We ran HSE06 on RbGd2CuS4 (space group #63) and found that its calculated widest gap near the Fermi level is 1.797 eV, its calculated gap between filled and empty levels is 1.797 eV and its largest spin moment on one atom is 7.011 μB.
When chlorine at the oxygen position (site 2 of 4) in BaPbZr2O6 (space group #8) (1 in 24) is calculated with r²SCAN, the calculated widest gap near the Fermi level is 3.837 eV and the calculated gap between filled and empty levels is 0.000 eV.
When CdZn4O5 (space group #44) is calculated with GW (G0W0 from r2SCAN), the calculated widest gap near the Fermi level is 1.423 eV and the calculated gap between filled and empty levels is 1.423 eV.
When bismuth at the tellurium position in Ga2SeTe2 (space group #8) (1 in 14) is calculated with optB88-vdW, the calculated widest gap near the Fermi level is 0.934 eV and the calculated gap between filled and empty levels is 0.000 eV. As measured, undoped Ga2SeTe2 (defect zincblende with ordered vacancy planes, F-43m) has a band gap of 1.22 eV (optical transmission and reflectance).
We ran r2SCAN+rVV10 on a neutral selenium-on-tungsten antisite defect in WSSe (space group #58) (24-atom cell) and found that its calculated widest gap near the Fermi level is 0.434 eV and its calculated gap between filled and empty levels is 0.115 eV. Experiment gives WSSe (P3m1) an optical gap of 1.89 eV (film, 1 layer, 4 K, reflectance contrast and photoluminescence).
We ran HISS on SrO2 (space group Cmcm) and found that its calculated widest gap near the Fermi level is 5.396 eV and its calculated gap between filled and empty levels is 5.396 eV.
We ran HSE06 on Co substituting for B in wurtzite BP (space group P63mc) (1 in 24) and found that its calculated widest gap near the Fermi level is 1.141 eV and its calculated gap between filled and empty levels is 1.141 eV. Measurements on undoped BP (F-43m) find a band gap of 2.1 eV.
We ran B3LYP on tetragonal perovskite PbTiO3 (remark: doubtful: it relaxed to a cell whose proportions differ from the given one's by over 8%) and found that its calculated widest gap near the Fermi level is 3.767 eV and its calculated gap between filled and empty levels is 3.767 eV.
When Ti substituting for Sc in LiSc2RuO6 (space group P21/c) (1 in 8) is calculated with HSE06 (remark: not the ground state; doubtful), the calculated widest gap near the Fermi level is 1.249 eV.
When a neutral oxygen self-interstitial in BaH4O3 (space group #26) (32-atom cell) is calculated with LDA, the calculated widest gap near the Fermi level is 3.757 eV and the calculated gap between filled and empty levels is 3.757 eV.
We ran r2SCANh on Cs3Ca3SeI8 (space group #1) (middle pair) and found that its calculated widest gap near the Fermi level is 2.863 eV and its calculated gap between filled and empty levels is 2.863 eV.
We ran PBEsol+D3(BJ) on CsK2InCl6 (space group #146) and found that its calculated widest gap near the Fermi level is 3.735 eV and its calculated gap between filled and empty levels is 3.735 eV.
We ran PBEsol+D3(BJ) on gallium at the copper position in Cu2ZnSiS4 (space group #31) (12.5% Ga) and found that its calculated widest gap near the Fermi level is 1.179 eV and its calculated gap between filled and empty levels is 1.179 eV. Experimentally, undoped Cu2ZnSiS4 (orthorhombic, wurtzite-derived, Pmn21) has a band gap of 2.94 eV.
We ran HSE06 on Sr substituting for Ba (12-fold site) in Ba3Mg2Cu2Sb4 (space group P-3m1) (1 in 12) and found that its calculated widest gap near the Fermi level is 0.745 eV and its calculated gap between filled and empty levels is 0.745 eV.
When indium at the gallium position in GaAl5P4As2 (space group #156) (1 in 4) is calculated with HSEsol, the calculated widest gap near the Fermi level is 1.589 eV and the calculated gap between filled and empty levels is 1.589 eV.
We ran HSE06 on beta-InSe (space group P63/mmc) and found that its calculated widest gap near the Fermi level is 1.223 eV and its calculated gap between filled and empty levels is 1.223 eV. Experiment gives InSe (P63/mmc) a band gap of 1.34 eV (as the energy of the lowest free exciton, at 17 K, by optical absorption, on a single crystal).
When platinum at the copper position in wurtzite-stannite Cu2ZnGeS4 (1 in 8) is calculated with HISS (remark: doubtful), the calculated widest gap near the Fermi level is 1.525 eV. Experiment gives undoped Cu2ZnGeS4 (orthorhombic, Pmn21) a band gap of 2.04 eV.
We ran r²SCAN on indium at the germanium position (site 4 of 9) in Ge9Si (space group #8) (1 in 45) and found that its calculated widest gap near the Fermi level is 0.442 eV and its calculated gap between filled and empty levels is 0.000 eV.
When InGa2AlSb4 (space group #82) is calculated with HSE06, the calculated widest gap near the Fermi level is 0.956 eV and the calculated gap between filled and empty levels is 0.956 eV.
When a neutral tellurium self-interstitial in Pb4Se3Te (space group #139) (32-atom cell) is calculated with HSE06, the calculated widest gap near the Fermi level is 0.557 eV and the calculated gap between filled and empty levels is 0.557 eV.
When Au substituting for Hg in HgCN2 (space group P21/c) (1 in 8) is calculated with LDA, the calculated widest gap near the Fermi level is 1.998 eV and the calculated gap between filled and empty levels is 0.000 eV.
We ran HSE06 on Ge2Sb4SeTe7 (space group #6) and found that its calculated widest gap near the Fermi level is 0.231 eV and its calculated gap between filled and empty levels is 0.231 eV.
We ran mBEEF on neutral interstitial fluorine in Rb2KAs (space group #194) (32-atom cell) and found that its calculated widest gap near the Fermi level is 0.710 eV and its calculated gap between filled and empty levels is 0.000 eV.
We ran GW (G0W0 from HSE06) on chlorine at the fluorine position (7-fold site) in SrAg6F8 (space group #148) (1 in 24) and found that its calculated widest gap near the Fermi level is 3.348 eV and its calculated gap between filled and empty levels is 3.348 eV.
When neutral interstitial oxygen in MgZn2S3 (space group #36) (48-atom cell) is calculated with HSE06, the calculated widest gap near the Fermi level is 3.809 eV and the calculated gap between filled and empty levels is 3.809 eV.
We ran HSE06 on 2H-SiC (space group P63mc) and found that its calculated widest gap near the Fermi level is 3.163 eV and its calculated gap between filled and empty levels is 3.163 eV. In the lab, it shows a band gap of 3.2 eV (2H).
When In3Ga4P4As3 (space group #160) is calculated with HISS, the calculated widest gap near the Fermi level is 1.234 eV and the calculated gap between filled and empty levels is 1.234 eV.
We ran HSE06 on a neutral boron vacancy defect in Eu3B2O6 (space group #167) (44-atom cell) and found that its calculated widest gap near the Fermi level is 1.856 eV, its calculated gap between filled and empty levels is 0.224 eV, its net spin moment of the cell is 81 μB and its largest spin moment on one atom is 6.791 μB.
We ran r²SCAN on Ba3NiN2O (space group #123) and found that its calculated widest gap near the Fermi level is 0.493 eV and its calculated gap between filled and empty levels is 0.493 eV.
When K2PbZrSe4 (space group #10) is calculated with CAM-B3LYP, the calculated widest gap near the Fermi level is 3.826 eV and the calculated gap between filled and empty levels is 3.826 eV.
We ran r²SCAN on a 2D sheet of NbW4S5Se5 and found that its calculated widest gap near the Fermi level is 1.449 eV and its calculated gap between filled and empty levels is 0.000 eV.
When iron at the mercury position in orthorhombic HgO (1 in 16) is calculated with LDA (remark: doubtful: the moment doesn't fit the electron count, so bands are partly filled on this k-mesh), the calculated widest gap near the Fermi level is 0.453 eV and the calculated gap between filled and empty levels is 0.000 eV. In experiments on undoped HgO (montroydite, Pnma), the band gap is 1.9 eV.